First-principles data

B2 FeCo (Pm-3m) by PBE -> net moment 2.25 μB/atom; vs lab value: saturation moment per atom 2.35 μB (CuZn type, 0 K, ordered state)
Fe2Co3Au3 (Pmmm), at 8 GPa by PBE -> net moment 1.36 μB/atom
NbTiO4 (I-4m2) by PBE -> net moment 0.11 μB/atom
TiVO4 (Cm), +2.4% biaxial strain in the (010) plane by r2SCAN -> net moment 0.17 μB/atom
Fe3CoB4 (Imm2), uniaxial [100] strain of +1% by revPBE -> net moment 0.56 μB/atom
Sr2ZrRuO6 (P4/mmm), at p = 8 GPa by RPBE (remark: doubtful) -> net moment 0.16 μB/atom
CoPbGe2O7 (Cmcm) by r2SCAN -> net moment 0.00 μB/atom
AgCd3VO6 (R-3c) by PBE+U -> net moment 0.00 μB/atom
Y3NiAlS7 (P63), spins ferromagnetic by LDA -> net moment 0.17 μB/atom
La2Co3AuSi4 (P-4m2) by r2SCAN -> net moment 0.33 μB/atom
Sr2CuCoO6 (P4/mmm), uniaxial [100] strain of -1% by PBEsol -> net moment 0.30 μB/atom
CoCu3 (P-6m2) by WC -> net moment 0.37 μB/atom
ZrCr4N5 (I4/mmm) by r2SCAN -> net moment 1.13 μB/atom
EuGa2S2Se2 (Pm), +1.5% biaxial strain in the (001) plane by PBE -> net moment 1.00 μB/atom
T-phase BiFeO3 by PBE -> net moment 0.00 μB/atom; vs lab value: BiFeO3 (perovskite): saturation moment per atom 0.01 μB (in a saturating field, 5 K, weak ferromagnetism of canted antiferromagnet, epitaxial film, SQUID magnetometry)
Sr2ZnReO6 (Fm-3m) by PBEsol -> net moment 0.09 μB/atom
VWSSe3 (P3m1), +3% equibiaxial strain in (0001), other strain components zero by PBE+D3(BJ) -> net moment 0.15 μB/atom
RuCo (Cmmm) by PBEsol (remark: doubtful) -> net moment 1.03 μB/atom
C14 HfFe2 (P6_3/mmc) by PBEsol -> net moment 0.92 μB/atom; vs lab value: HfFe2 (Fd-3m): saturation moment per atom 1.12 μB (4.2 K, saturation magnetization)
MnS2 (Fd-3m) by r2SCAN -> net moment 0.99 μB/atom
half-Heusler IrMnSb (F-43m), uniaxial [001] strain of +1.2% by PBEsol -> net moment 1.01 μB/atom; vs lab value: unstrained IrMnSb (C1_b half-Heusler, F-43m): saturation moment per atom 1.27 μB
FeSe2 (Pnnm), on the lattice of FeTe2 by PBEsol -> net moment 0.54 μB/atom
Cs2MnCl6 (Fm-3m) by PBEsol -> net moment 0.33 μB/atom
ZrVSe4 (Pc) by PBEsol -> net moment 0.17 μB/atom
BaGe2V2O8 (P-3m1) by PBE+U -> net moment 0.31 μB/atom
K2VF5 (C2/m) by r2SCAN -> net moment 0.00 μB/atom
hcp Tm (P63/mmc), +3% biaxial strain in the (0001) plane, other dimensions held by PBE -> net moment 1.13 μB/atom; vs lab value: unstrained Tm (P63/mmc): saturation moment per atom 7.14 μB
BaSrCoNiO5 (Pmmm), at 6 GPa by PBE -> net moment 0.47 μB/atom
SrAsFeMnO6 (R3) by PBE+U -> net moment 0.20 μB/atom
Ca3Mn2O7 (Cmc2_1), uniaxial [001] strain of -1.5% by mBJ -> net moment 0.50 μB/atom
CdMnTe2 (Pmmm), sheared by +3.6% between the [010] and [100] axes by revTPSS -> net moment 0.00 μB/atom
CrTi3ZrN5 (I4mm) by PBEsol -> net moment 0.24 μB/atom